DFT results

With r2SCAN-D4/SMD//B3LYP-D4, we obtain for aqueous-phase scission of the gallium–nitrogen bond in Ga(OH)2(H2O)-NH2 (a molecular model for GaN) by H3PO4 (pathway with the entering group first bound to the metal, at 1 M etchant with 3 more explicit waters) (remark: this method missed its lab check; includes the metal's uptake of water; the metal may hold too few waters) a Gibbs free energy of the reactant complex relative to the separated reactants at 25 °C of -8.8 kJ mol⁻¹, a Gibbs energy change at 25 °C on going from the separated reactants to transition state 1 (Ga-O formation accompanied by 2 H transfers) of 2.1 kJ mol⁻¹, a ΔG(INT) relative to isolated reactants (bond unbroken, new metal-bound group other than H₂O, T = 25 °C) of -32.9 kJ mol⁻¹, a Gibbs free energy of TS2 (Ga–N bond cleavage) relative to the separated reactants at 25 °C of 19.0 kJ mol⁻¹ and a free energy of the product complex with respect to the isolated reactants at 25 °C of -40.6 kJ mol⁻¹.
Calculations on the CH2CCHCH + O → CHCHCCH + OH reaction with all species adsorbed on Ru(10-15) with rev-vdW-DF2 (remark: not checked against measurements) yield a reaction energy relative to isolated adsorbed species, without coadsorbate interactions of 0.11 eV.
Calculations on the gas-phase reaction Si(CH3)2(N(CH3)2)2 + Si(O)(OSiH3)3 → Si(CH2)(CH3)(N(CH3)2)2 + Si(OH)(OSiH3)3 (second reactant: a molecular model of a non-bridging oxygen, which is an Si-O radical; surface modeled: silica) with PBE0-D3(BJ)//ωB97X-D3(BJ) (remark: not checked against measurements) yield a doublet TS enthalpy relative to isolated reactants (T = 298 K) of -41.2 kJ mol⁻¹.
Calculations on Cu(111) slab with a HCOO adsorbate layer (cell cross-section 0.9 nm^2) with r2SCAN+rVV10//rev-vdW-DF2 yield a mean formation energy per adsorbate at 7.8 per nm², referenced to H2O(g), CH4(g) and H2(g) of 1.48 eV, a mean formation energy per adsorbate at 8.9 per nm², referenced to H2O(g), CH4(g) and H2(g) of 1.71 eV and a mean formation energy per adsorbate at 10.0 per nm², referenced to H2O(g), CH4(g) and H2(g) of 1.92 eV.
With LAK on r2SCAN geometries, we obtain for an H atom (neighbours In at 1.77 Å (which has 4 O), In at 1.97 Å (5 O); nearest O at 2.50 and 2.76 Å) at an O vacancy holding one H (charge +1; as H on metal; the missing O was bonded to 2 In and 1 Ga; nearest metals In at 1.9 Å, In at 2.1 Å, Ga at 2.6 Å, Ga at 3.1 Å and Ga at 3.3 Å) in amorphous InGaO_x (In/Ga = 2/1) (remark: such values missed their lab check, which had only other elements; a learned potential made the glass) a nuclear quadrupole coupling constant C_Q of ²H of 0.069 MHz and an EFG asymmetry parameter η of 0.32.
With DFT (r2SCAN), we obtain for tetragonal BaIr2B2 [I4/mmm] a lattice parameter a of 3.936 Å and a c lattice constant of 11.468 Å. Experiment gives it a = 3.935 Å.
Calculations on a single gas-phase pair of neutral Cd and W atoms (lowest electronic state found, head-on collision, vs. center-of-mass energy) with scalar-relativistic r2SCAN (remark: not checked against measurements; lacks spin-orbit coupling, which matters here) yield a minimum interatomic separation R_min in a collision at 1 eV of 2.239 Å, a minimum interatomic separation R_min in a collision at 3 eV of 2.065 Å, a minimum interatomic separation R_min in a collision at 10 eV of 1.803 Å, a minimum interatomic separation R_min in a collision at 30 eV of 1.523 Å and a minimum interatomic separation R_min in a collision at 100 eV of 1.221 Å.
Calculations on substitutional Ca on the Mo site at the maximum of the generalized stacking fault energy (GSFE) curve for 1/2[11-1] slip on the (112) plane in cubic molybdenum [Im-3m] with DFT (r2SCAN) yield a Bader charge of Ca at the site nearest the fault plane of 1.11 e, a shortest interatomic distance from Ca at the site adjacent to the fault plane (closest site) of 2.803 Å, a net atomic charge of Ca from Bader analysis, far from the fault of 1.05 e, a shortest bond length of Ca in the bulk-like region away from the fault of 2.804 Å and a relaxation volume far from the fault of 6.0 Å³.
Calculations on interstitial P in zinc-blende InP [F-43m] (charge +2, spin 1/2, about C3v symmetry, nucleus: P with 1 P at 2.34 Å and 4 In at 2.63 to 2.75 Å, 2.34 Å from the atom with the most spin, mean of 3 alike) with hybrid DFT (HSE06) (remark: this charge is never the stable one; the isotropic part lacks core polarization) yield a ³¹P principal hyperfine coupling constant (smallest in magnitude) of 34.7 MHz, a ³¹P hyperfine parameter A_yy (principal value of intermediate magnitude) of 35.3 MHz and a largest-magnitude principal value of the ³¹P hyperfine tensor of 110 MHz.
Calculations on a Ga atom (bonded to 4 O; 2.79 Å from the defect) at an O vacancy holding two H (charge 0; as two H on metals; the missing O was bonded to 2 In, 1 Ga and 1 Zn; nearest metals In at 2.1 Å, In at 2.1 Å, Ga at 2.3 Å, Zn at 2.8 Å and Ga at 3.3 Å) in In-Ga-Zn oxide (amorphous, 3:1:2 metal atomic ratio) with HSE06 on r2SCAN geometries (remark: such values missed their lab check; a learned potential made the glass; includes a lasting rearrangement of the glass) yield a ⁷¹Ga QCC (C_Q) of -20.0 MHz.
Calculations on the Cl⁻ + Mn channel in DEA to gaseous MnCl with PBE0-D3(BJ)//ωB97X-D3(BJ) (remark: not checked against measurements) yield an E_th (thermochemical, 0 K) of 0.23 eV.
With transition-state theory on HSE06-D3(BJ)//r2SCAN+rVV10 with a CCSD(T) cluster correction, we obtain for the reaction SiH4(g) → SiH3* + H* (dissociative adsorption) at the two atoms of one dimer (bare Si and bare Si) on otherwise H-terminated Si(001)-(2×1) (periodic surface cell, 2.36 nm²) (remark: r2SCAN+rVV10 missed its lab check on barriers) a log₁₀ of the rate of crossing the barrier from the gas, per free site, in s⁻¹, at p = 1 Torr and T = 400 °C of 1.7, a log₁₀ of the rate of crossing the barrier from the gas, per free site, in s⁻¹, at p = 1 Torr and T = 600 °C of 2.0, a log₁₀ of the rate of crossing the barrier from the gas, per free site, in s⁻¹, at p = 1 Torr and T = 800 °C of 2.3, a log₁₀ of the rate of crossing the barrier from the gas, per free site, in s⁻¹, at p = 1 Torr and T = 1000 °C of 2.5 and a log10 k_ads→TS (k in s⁻¹) at 400 °C of 9.6.
With DD-RSH-CAM, we obtain for Cl in an interstitial position (Cl(i)) in α-beryllium oxide (remark: a lower state may be missing; a further charge may be stable; the carriers may be the host's own; a charge may not be stable; this method missed its lab check) a highest stable charge state of 3 e.
Calculations on an O atom (bonded to 3 Ga; 2.33 Å from the defect) at an O vacancy holding two H (charge +2; as one H on metal and a hydroxyl; the missing O was bonded to 4 Ga; nearest metals Ga at 1.8 Å, Ga at 2.0 Å, Ga at 2.2 Å, Ga at 2.2 Å and Ga at 3.3 Å) in amorphous In-Ga oxide (In:Ga = 1:2) with DFT (r2SCAN) (remark: not checked against measurements; a learned potential made the glass; without the cell's charged background, about 0.2 eV higher per unit of positive charge; with the core hole its sign may differ) yield an initial-state oxygen 1s core-electron binding energy minus its mean value in the film without defects of 0.54 eV and a defect-induced initial-state shift in the O 1s binding energy of the same atom of 0.50 eV.
With a collision-limit estimate on ωB97M(2)//PBE0-D3(BJ) with Lindemann falloff, we obtain for the gas-phase reaction NbCl4 → NbCl3 + Cl (remark: not checked against measurements) a log10 of the upper-bound rate coefficient in s⁻¹ (300 °C, 100 Pa N2 buffer gas) of -19.7.
With binary-encounter-Bethe (BEB) theory on Hartree-Fock orbitals with an ωB97M-V threshold, we obtain for gaseous SnCl2(NEtMe) (name: dichloro(ethylmethylamido)tin) (remark: not checked against measurements) a Maxwellian electron-impact ionization rate coefficient at T_e = 2 eV of 6e-16 m³/s, a Maxwellian electron-impact ionization rate coefficient at T_e = 3 eV of 4.6e-15 m³/s, a Maxwellian electron-impact ionization rate coefficient at T_e = 5 eV of 2.9e-14 m³/s and a Maxwellian electron-impact ionization rate coefficient at T_e = 10 eV of 1.4e-13 m³/s.
With r2SCAN ΔSCF, we obtain for Al-site Pd (Pd(Al)) in corundum (alumina) (charge +1, atom: O with 3 Al at 1.89 to 2.04 Å and 1 Pd at 1.99 Å, 2.0 Å from the defect) (remark: such values missed their lab check) an O 1s BE shift vs. pristine crystal of 0.72 eV, an initial-state contribution to the O 1s core-level shift relative to the perfect crystal of 1.59 eV and a final-state contribution to the O 1s core-level shift relative to the perfect crystal of -0.87 eV.
Calculations on the gas-phase protolysis Rh(C2H4)2Cp + HI → Rh(C2H4)2I + CpH with transition-state theory with Eckart tunneling on PBE0-D3(BJ)//ωB97X-D3(BJ) (remark: the same calculation in ωB97M-V missed its lab check on rates) yield a log10 of the bimolecular rate constant in cm³/(molecule·s) at 100 °C (high-pressure limit) of -21.9, a log10 of the bimolecular rate constant in cm³/(molecule·s) at 200 °C (high-pressure limit) of -20.2, a log10 of the bimolecular rate constant in cm³/(molecule·s) at 300 °C (high-pressure limit) of -19.1 and a log10 of the bimolecular rate constant in cm³/(molecule·s) at 400 °C (high-pressure limit) of -18.3.
Calculations on an In atom (neighbours O at 2.07, 2.07, 2.09 and 2.13 Å; H at 2.28 Å; nearest metal Zn at 3.22 Å; 2.28 Å from the defect) at interstitial H (charge 0; as H on metal; nearest metals Zn at 1.7 Å, In at 2.3 Å, In at 2.5 Å, In at 3.1 Å and Zn at 3.2 Å) in In-Ga-Zn oxide (amorphous, 5:1:6 metal atomic ratio) with LAK on r2SCAN geometries (remark: a learned potential made the glass; the structure isn't a minimum in HSE06; the isotropic part lacks core polarization; this form is never the stable one in HSE06) yield an isotropic hyperfine interaction with the indium-115 nucleus of -153 MHz, a principal hyperfine parameter A_ii of ¹¹⁵In (smallest in magnitude) of -143 MHz, a ¹¹⁵In hyperfine coupling tensor principal component (intermediate in magnitude) of -156 MHz and a principal hyperfine parameter A_ii of ¹¹⁵In (largest in magnitude) of -158 MHz.
Calculations on silicon on a gallium site at an I2-type (0001) stacking fault in hexagonal gallium nitride [P6_3mc] (q = +1) with DFT (r2SCAN) yield a Bader charge of Si at the site nearest the fault plane of 3.13 e, a shortest interatomic distance from Si at the site adjacent to the fault plane (closest site) of 1.782 Å, a net atomic charge of Si from Bader analysis, far from the fault of 3.14 e and a shortest bond length of Si in the bulk-like region away from the fault of 1.783 Å.
Calculations on the aqueous HF + HCl etch step that breaks the Si-O bond of the SiO2 model cluster Si(OH)3-OSiH3 (3 additional explicit water molecules, 1 M preassociated etchant, associative pathway) with ωB97M-V/SMD//B3LYP-D4 (remark: this method missed its lab check) yield an electronic part (gas phase) of the Gibbs activation barrier at 25 °C of -46.0 kJ mol⁻¹, a contribution of implicit solvation to the free energy of activation at 25 °C of 26.5 kJ mol⁻¹, a contribution of the zero-point energy change to the free energy of activation at 25 °C of 18.6 kJ mol⁻¹, a thermal enthalpy term in the activation free energy at 25 °C of -2.8 kJ mol⁻¹ and an entropy term (-TΔS) of the free energy barrier at 25 °C of 60.8 kJ mol⁻¹.
Calculations on gaseous SnH(NH2)2 (name: diamidohydridotin) with binary-encounter-Bethe (BEB) theory on Hartree-Fock orbitals with an ωB97M-V threshold (remark: not checked against measurements) yield a peak total electron-impact ionisation cross-section of 9.56 Å² and an incident electron energy at maximum ionization cross section of 68 eV.
Calculations on an N atom (bonded to 3 Si at 1.71 to 1.74 Å; 1.7 Å from the defect's centre; 0.4 Å into the amorphous Si3N4 from the interface) at a Si dangling bond (backed by three N) (charge +1; 2.0 Å into the amorphous Si3N4 from the interface) in a stack of SiO2 on Si3N4 (model 2) with PBEsol ΔSCF on HSE06 geometries (remark: atoms' shifts narrowly missed their lab check; one small model of the interface) yield a XPS binding-energy shift of N 1s from the same atom's defect-free value of 1.14 eV, an initial-state component of the N 1s CLS vs. the same atom in the defect-free cell of 1.11 eV and a contribution of final-state screening to the nitrogen 1s XPS shift compared with the same atom without the defect of 0.03 eV.
Calculations on the gas-phase dissociative ionization e⁻ + AlMe(OMe) → Al(OMe) + CH3⁺ + 2 e⁻ with ωB97M-V//ωB97X-D3(BJ) (remark: not checked against measurements) yield an E_th (thermochemical, 0 K) of 10.98 eV.